DFT results

Crystal & Space group & Case & lab value & Functional & Remark & Result \\
\hline
manganese gallium sulfide (MnGa2S4) & I-4 & (001) in-plane biaxial strain of +3% & - & DD-r2SCANH & - & largest spin moment on one atom 4.531 μB \\
Cu2CrInO4 & C2/m & - & - & mBEEF & not the ground state & largest spin moment on one atom 2.948 μB \\
Ba2CuAuO4 & P4/mmm & under biaxial strain of -3% in the (100) plane, other dimensions fixed & - & DFT (PBEsol) & - & largest spin moment on one atom 0.000 μB; energy relative to the unstrained cell 17.73 meV/atom; mean in-plane stress, positive in tension -6.181 GPa \\
IrPdO4 & Cmmm & (001) in-plane biaxial strain of +0.75% & - & M06-SX & - & largest spin moment on one atom 0.754 μB \\
OsAlCl6 & R-3m & on the lattice of OsTlCl6 & - & r2SCAN+rVV10 & - & largest spin moment on one atom 1.760 μB \\
cesium hexachloroplutonate(IV) (Cs2PuCl6) & P-3m1 & (11-20) in-plane biaxial strain of +2.4% & - & PBE0 & - & largest spin moment on one atom 4.240 μB \\
Sr2CoZnO2Se2 & P3m1 & -1.5% uniaxial strain along [11-20] & - & LDA+U & not the ground state & largest spin moment on one atom 2.455 μB \\
MgVI4 & R-3m & +3.6% uniaxial strain along [11-20] & - & SCAN+rVV10 & - & largest spin moment on one atom 2.687 μB \\
cesium sodium iron chloride double perovskite & Fm-3m & [001], [110] shear strain component = +2.25% & unstrained Cs2NaFeCl6 (Fm-3m): ordered moment 3.4 μB (for Fe, 1.5 K, neutron powder diffraction) & DFT (r2SCAN) & - & largest spin moment on one atom 4.072 μB; energy relative to the unstrained cell 0.595 meV/atom; shear stress 0.305 GPa \\
Na2LiMoF6 & Fm-3m & - & - & r2SCAN+SOC & - & largest spin moment on one atom 2.550 μB; largest orbital moment on one atom, in size 0.061 μB \\
Cd2Mn3SSe4 & R3m & in the unit cell of Cd2Zn3SSe4 & - & r2SCAN+rVV10 & - & largest spin moment on one atom 4.468 μB \\
Sr6AlFeO2 & Fm-3m & under uniaxial strain of -1% in the [111] direction & - & hybrid DFT (HSE06) & - & largest spin moment on one atom 2.964 μB \\
CoGa2Se4 & I-42m & (001) in-plane biaxial strain of -0.75% & - & r2SCAN+rVV10 & - & largest spin moment on one atom 2.370 μB; energy relative to the unstrained cell 0.709 meV/atom; mean in-plane stress, positive in tension -0.656 GPa \\
CaMnF6 & R-3m & - & - & RS-DDH & - & largest spin moment on one atom 2.872 μB \\
Cu2CoI4 & I-42m & - & - & DFT (PBEsol) & - & largest spin moment on one atom 2.104 μB; hole mass (harmonic mean over directions) 1.243 m_e \\
MnCu2SiS4 & Pmn21 & - & ordered moment 4.1 μB (for Mn, 2 K, neutron powder diffraction) & PBEsol+SOC & - & largest spin moment on one atom 4.205 μB; largest orbital moment on one atom, in size 0.004 μB \\